DFT results

Task: estimate the SevenNet-0 (machine-learned potential) result for HfZr4SiN2 (P-6m2) (lattice parameters set to Ti4HfSiN2 values).
Answer: shear modulus (Hill average) 29.04 GPa, Young's modulus (Hill average) 83.58 GPa, elastic constant C11 259.1 GPa, elastic constant C12 222.2 GPa, elastic constant C13 209.4 GPa and elastic constant C33 261.2 GPa

Q: What does r2SCAN meta-GGA give for Al4Ni2CoPt (Amm2)?
A: The theoretical band gap is 0.0 eV.

Task: estimate the r2SCAN meta-GGA result for W5Ti4 (P-3m1) (+1% biaxial strain parallel to (10-10)).
Answer: lattice constant c 8.147 Å, density 12.67 g/cm³, mean distance to the nearest neighbour 2.629 Å, shortest distance from Ti to its first shell of neighbours 2.621 Å, longest distance from Ti to its first shell of neighbours 3.192 Å and strain normal to the (10-10) plane -0.996 %

In the lab, MoFeCa2O6 (P21/c) shows a volume of 11.52 Å³/atom (diffraction).
Q: What does DFT (PBEsol) give for MoFeCa2O6 (Fm-3m)?
A: The volume is 12 Å³/atom.

Q: What does HSE06 hybrid DFT give for Al5NbTa2 (I4/mmm) (remark: doubtful: it includes the strain energy of another functional's geometry)?
A: The formation energy is -0.4 eV/atom.

Task: estimate the r2SCAN meta-GGA result for delafossite InAgO2.
Answer: bulk modulus 126 GPa

Q: What does r2SCAN meta-GGA give for Ca8Pt (Fm-3m) (on the lattice of Ca8Co)?
A: The mean distance to the nearest neighbour is 3.044 Å and the mean distance from the Pt site to its 6 nearest neighbours is 2.789 Å.

Q: What does HSE06 hybrid DFT give for D022 AlNi3?
A: The volume is 11 Å³/atom.

Task: estimate the DFT (PBEsol) result for Ru2Te3 (R-3).
Answer: lowest optical phonon at the zone centre (negative if imaginary) 47.81 cm⁻¹

Task: estimate the HSE06 hybrid DFT result for AuNi2V2 (P4/mbm) (remark: doubtful: it includes the strain energy of another functional's geometry).
Answer: formation energy 0.0 eV/atom

Q: What does PET-OMat-S (machine-learned potential) give for Ga4ZnAu3Sr2 (P-4m2)?
A: The formation energy is -0.5 eV/atom.

Task: estimate the TM result for Co2RuV (P4/mmm).
Answer: volume 12 Å³/atom

Task: estimate the PBEsol+DMFT result for Ir5Ni (Cmmm).
Answer: largest lasting moment of a d shell in the paramagnet 0.184 μB, largest instantaneous moment of a d shell 1.075 μB and mass enhancement of the quasiparticles 1.127

Task: estimate the DFT (PBEsol) result for CdGd3O (R-3m) (-2% uniaxial strain along [0001]).
Answer: largest spin moment on one atom 6.938 μB, energy relative to the unstrained cell 3.107 meV/atom and uniaxial stress, positive in tension -2.297 GPa

Q: What does optPBE-vdW give for C4H4BI3N2 (P-1) (remark: doubtful)?
A: The hole mass (harmonic mean over directions) is 1.658 m_e.

Q: What does mBEEF give for TaKN2 (Fd-3m)?
A: The volume is 21 Å³/atom.